{"formula": "GaAl5P5As", "sg": "Cm, No. 8", "case": "ε_biax = +2% in the (001) plane, all other strains zero", "xc": "DFT-HSE06", "theoretical band gap [eV]": 2.19}
{"formula": "lanthanum scandate", "sg": "R3c, No. 161", "xc": "DFT-r2SCAN", "theoretical band gap [eV]": 4.71, "lab value": "LaScO3 (Pnma): band gap = 6.0 eV (onset of optical conductivity)"}
{"formula": "Ge3SiO8", "sg": "R-3", "case": "on the lattice of Sn3SiO8", "xc": "DFT-HSE06", "theoretical band gap [eV]": 0.98}
{"formula": "SnGe2S6", "sg": "C2/c, No. 15", "xc": "WC", "theoretical band gap [eV]": 1.69}
{"formula": "10H-zinc sulfide", "case": "ε_biax = -2.4% in the (0001) plane, all other strains zero", "xc": "HSEsol", "theoretical band gap [eV]": 3.41, "lab value": "unstrained ZnS (zincblende, F-43m): band gap = 3.54 eV (300 K, direct)"}
{"formula": "SrLaAsS", "sg": "R3m, No. 160", "xc": "DFT (LDA)", "theoretical band gap [eV]": 0.65}
{"formula": "SiO2", "sg": "P6322", "case": "+1.6% uniaxial strain along [0001]", "xc": "AM05", "theoretical band gap [eV]": 5.84, "lab value": "unstrained SiO2 (α-quartz, P3121): band gap = 8.9 eV"}
{"formula": "Mn2AlGe", "sg": "I4mm", "case": "+2% uniaxial strain along [110], other dimensions held", "xc": "DFT-PBEsol", "theoretical band gap [eV]": 0.00}
{"formula": "SrCaNi2Zn", "sg": "Imm2, No. 44", "case": "lattice fixed to that of SrCaPd2Zn", "xc": "DFT-HSE06", "theoretical band gap [eV]": 0.00}
{"formula": "CsCuTe", "sg": "P-6m2", "xc": "DFT-r2SCAN", "theoretical band gap [eV]": 0.92}
{"formula": "ZrIrSb", "sg": "F-43m", "case": "-2.4% biaxial strain in the (001) plane", "xc": "DFT-HSE06", "theoretical band gap [eV]": 1.98, "lab value": "unstrained ZrIrSb (F-43m): optical gap = 1.9 eV (diffuse reflectance)"}
{"formula": "AuPt", "sg": "Pmmn, No. 59", "xc": "AM05", "theoretical band gap [eV]": 0.00, "lab value": "Au0.5Pt0.5 (alloy): band gap = 0 eV (metallic, no gap)"}
{"formula": "GaSeI", "sg": "C2/m, No. 12", "case": "lattice fixed to that of AlSeI", "xc": "DD-r2SCANH", "theoretical band gap [eV]": 2.77}
{"formula": "ZnHfO3", "sg": "R-3, No. 148", "xc": "TASK", "theoretical band gap [eV]": 5.80}
{"formula": "InB4PSb3As", "sg": "P1, No. 1", "xc": "DFT-HSE06", "theoretical band gap [eV]": 1.23}
{"formula": "ordered Zn0.25Hg0.75S", "sg": "P-43m, No. 215", "xc": "DFT-HSE06", "theoretical band gap [eV]": 0.86}
{"formula": "antiperovskite tetracobalt nitride", "case": "-3% biaxial strain parallel to (111)", "xc": "r2SCAN+rVV10", "theoretical band gap [eV]": 0.00}
{"formula": "YMg2SbO6", "sg": "R3, No. 146", "case": "lattice fixed to that of YCd2SbO6", "xc": "AM05", "theoretical band gap [eV]": 2.76}
{"formula": "ScAl2N3", "sg": "I-4m2", "case": "+2% uniaxial strain along [001], other dimensions held", "xc": "DFT-HSE06", "theoretical band gap [eV]": 3.59}
{"formula": "TiNb3C3", "sg": "R3m", "xc": "DFT-PBEsol", "theoretical band gap [eV]": 0.00}
{"formula": "SnSi5", "sg": "I-4m2, No. 119", "case": "uniaxial strain ε = +3% along [001]", "xc": "revPBE0", "theoretical band gap [eV]": 1.44}
{"formula": "ordered Mg0.5Zn0.5O", "sg": "Cmmm, No. 65", "case": "-0.5% biaxial strain parallel to (001)", "xc": "SCAN", "theoretical band gap [eV]": 2.50, "lab value": "Mg0.5Zn0.5O (alloy): band gap = 4.5 eV (film, metastable solid solution)"}
{"formula": "ordered Hf0.5Zr0.5O2", "sg": "P-4m2, No. 115", "case": "pressurized to 2.5 GPa", "xc": "DFT (LDA)", "theoretical band gap [eV]": 4.19}
{"formula": "B1 magnesium oxide", "case": "uniaxial strain ε = +1.6% along [110]", "xc": "PBE0", "theoretical band gap [eV]": 7.05, "lab value": "unstrained MgO (Fm-3m): band gap = 7.8 eV (direct)"}